Calculated properties

tetragonal ZrNbCO [P4/mmm, tetragonal] by PBEsol => heat of formation -1.5 eV atom⁻¹
cubic ordered ZnSe0.75S0.25 [P-43m, cubic] by PBEsol => heat of formation -0.7 eV atom⁻¹
tetragonal Ag8In [I4/mmm, tetragonal] by LAK (remark: doubtful: it includes the strain energy of another functional's geometry) => heat of formation 0.1 eV atom⁻¹
trigonal ordered CdSn2Se2.5Te0.5 [P3m1, trigonal] by LDA => heat of formation -0.4 eV atom⁻¹
monoclinic Na4AuI2Cl [P2/m, monoclinic] by WC (remark: doubtful: it includes the strain energy of another functional's geometry) => heat of formation -1.1 eV atom⁻¹
hexagonal Sc2TaZn6 [P6/mmm, hexagonal] by MACE-MPA-0 (machine-learned potential) => heat of formation -0.2 eV atom⁻¹
monoclinic Cu2MnSiS3Te [Cm, monoclinic] by r²SCAN+rVV10 (remark: not the ground state) => heat of formation -0.6 eV atom⁻¹
hexagonal Nb4AlSiN2 [P-6m2, hexagonal] by LDA (remark: doubtful: it includes the strain energy of another functional's geometry) => heat of formation -1.0 eV atom⁻¹
CdGa4P4Se [R3m] by mBEEF (remark: doubtful: it includes the strain energy of another functional's geometry) => heat of formation -0.5 eV atom⁻¹
tetragonal NiCu4 [I4/m, tetragonal] by LDA (remark: doubtful: it includes the strain energy of another functional's geometry) => heat of formation 0.0 eV atom⁻¹
cubic ordered Zr0.5Ti0.5Fe2 [F-43m, cubic] by r2SCAN (remark: doubtful) => heat of formation -0.2 eV atom⁻¹
LiNbO3-type NiPbO3 by PBEsol (remark: doubtful: the cells may be in different spin or electronic states, so their differences needn't come from the stated change) => heat of formation -0.9 eV atom⁻¹
trigonal CrCdGaF6 [P312, trigonal] by PBEsol => heat of formation -2.2 eV atom⁻¹
tetragonal CuAlTe2 [P-4m2, tetragonal] by rSCAN (remark: doubtful: it includes the strain energy of another functional's geometry) => heat of formation -0.4 eV atom⁻¹
cubic Rb2AgRhF6 [Fm-3m, cubic] by SevenNet-0 (machine-learned potential) => heat of formation -2.0 eV atom⁻¹
trigonal Ta4CN [P-3m1, trigonal] by r²SCAN+SOC => heat of formation -0.8 eV atom⁻¹
Pb2Cd2S3Se [R-3m] by r2SCAN => heat of formation -0.7 eV atom⁻¹
tetragonal PtCo2Si2 [P4/mbm, tetragonal] by r²SCAN+rVV10 (remark: doubtful: it includes the strain energy of another functional's geometry) => heat of formation -0.4 eV atom⁻¹
monoclinic Cu3In2GaTe6 [Cm, monoclinic] by HSE06 => heat of formation -0.4 eV atom⁻¹
orthorhombic Ba2SiO4 by PBEsol => heat of formation -3.1 eV atom⁻¹; vs measured: formation enthalpy -2297 kJ/mol (298 K, calorimetry)
monoclinic NaTl4Br3I2 [C2/m, monoclinic] by PET-MAD-S 1.6 (machine-learned potential) => heat of formation -1.1 eV atom⁻¹
monoclinic Sr2SnPbBr8 [C2/m, monoclinic] by rVV10 => heat of formation -1.8 eV atom⁻¹
orthorhombic Ag2FeVS4 [Amm2, orthorhombic] by HSE06 (remark: not the ground state) => heat of formation -0.6 eV atom⁻¹
triclinic OsSi4Sb4 [P1, triclinic] by r²SCAN+SOC (remark: doubtful: it includes the strain energy of another functional's geometry) => heat of formation 0.1 eV atom⁻¹
tetragonal SrLa2AlN [P4/mmm, tetragonal] by HSE06 => heat of formation -0.7 eV atom⁻¹
monoclinic ordered WSi0.5Ge0.5 [P2/m, monoclinic] by OFR2 => heat of formation 0.4 eV atom⁻¹
tetragonal LiAgAl2S4 [I-4, tetragonal] by PET-MAD-S 1.6 (machine-learned potential) => heat of formation -1.2 eV atom⁻¹
orthorhombic Nb3CoIr2Al6 [Cmmm, orthorhombic] by SCAN (remark: doubtful: it includes the strain energy of another functional's geometry) => heat of formation -0.7 eV atom⁻¹
Cu3As [Pm-3m] by PET-OMAD-S (machine-learned potential) => heat of formation 0.6 eV atom⁻¹; vs measured: Cu3As (phase not stated): formation enthalpy -2.8 kcal/mol (298 K)
orthorhombic K2PbSb2 [Ibam, orthorhombic] by SCAN (remark: doubtful: it includes the strain energy of another functional's geometry) => heat of formation -0.3 eV atom⁻¹
cubic Y2CuAu [Fm-3m, cubic] by HSE06 => heat of formation -0.6 eV atom⁻¹
rhombohedral BaCaPdCd [R3m, rhombohedral] by r2SCAN => heat of formation -0.4 eV atom⁻¹